Within WC, Nb3VO8 in #21 is found to have an E_f of -2.7 eV/atom.

Within r2SCAN, W2ZrSi2 in I4/mmm (remark: doubtful: it includes the strain energy of another functional's geometry) is found to have an E_f of -0.3 eV/atom.

Within RPBE, rubidium-intercalated graphite (RbC8) is found to have an E_f of -0.1 eV/atom. In the lab, it shows a formation enthalpy of -11.6 kcal/mol, or -0.0559 eV/atom (298 K).

Within PBE, trilithium arsenate in #31 is found to have an E_f of -1.9 eV/atom. When it is measured, the formation enthalpy is -1702 kJ/mol (298 K, Barin's thermochemical tables).

Within PBE, HfTi2Fe in #123 (remark: doubtful: it includes the strain energy of another functional's geometry) is found to have an E_f of -0.1 eV/atom.

MgLaLuGe2 in #65 was studied in SevenNet-l3i5 (machine-learned potential), where its E_f equals -0.7 eV/atom.

Within PBEsol, TiVO4 in #65 (remark: doubtful: it includes the strain energy of another functional's geometry) is found to have an E_f of -2.7 eV/atom.

Within LDA, IrCoAl2 in #4 (remark: doubtful: it includes the strain energy of another functional's geometry) is found to have an E_f of -0.6 eV/atom.

CuSnO2 in P4mm was studied in MACE-MPA-0 (machine-learned potential) (remark: doubtful: it includes the strain energy of another functional's geometry), where its E_f equals -0.9 eV/atom.

Pb2TiSnO6 in #123 was studied in TPSS (remark: doubtful: it includes the strain energy of another functional's geometry), where its E_f equals -1.9 eV/atom.

Within PBE, tantalum diboride in #194 is found to have an E_f of -0.7 eV/atom. Experimentally, TaB2 (hexagonal, P6/mmm) has a formation enthalpy of -209.3 kJ/mol.

Zn2SO4 in #13 was studied in PBEsol (remark: doubtful: it includes the strain energy of another functional's geometry), where its E_f equals -1.2 eV/atom.

ZrPt2NiGe4 in Pm was studied in r2SCAN (remark: doubtful: it includes the strain energy of another functional's geometry), where its E_f equals -0.4 eV/atom.

Hf3V2CN4 in #160 was studied in PET-OMat-S (machine-learned potential), where its E_f equals -1.3 eV/atom.

HfTi2VO8 in #47 was studied in PBEsol (remark: doubtful: it includes the strain energy of another functional's geometry), where its E_f equals -3.0 eV/atom.

Ba2PbTiO6 in #225 was studied in PBEsol, where its E_f equals -2.5 eV/atom.

Within PBE+D2, Ge3C in #186 (remark: doubtful: it includes the strain energy of another functional's geometry) is found to have an E_f of 0.5 eV/atom.

Sr2HfZrO6 in #123 was studied in PBEsol, where its E_f equals -3.4 eV/atom.

Within MACE-MPA-0+D3(BJ) (machine-learned potential), PtSSe in #156 (P3m1 atomic arrangement with 12% mixed pairs) is found to have an E_f of -0.4 eV/atom.

Within PBEsol, niobium(IV) carbide in #186 is found to have an E_f of 0.0 eV/atom. In the lab, NbC (Fm-3m) shows a formation enthalpy of -134.9 kJ/mol, or -0.6991 eV/atom (298 K).

Ta6CN2 in P-31c was studied in r2SCAN, where its E_f equals -0.9 eV/atom.

K3Cl2Br in #187 was studied in PET-MAD-S 1.6 (machine-learned potential), where its E_f equals -2.2 eV/atom.

Within r2SCAN, tantalum trialuminide in #139 (remark: doubtful: it includes the strain energy of another functional's geometry) is found to have an E_f of -0.3 eV/atom.

InB3N4 in #25 was studied in LDA (remark: doubtful: it includes the strain energy of another functional's geometry), where its E_f equals -0.5 eV/atom.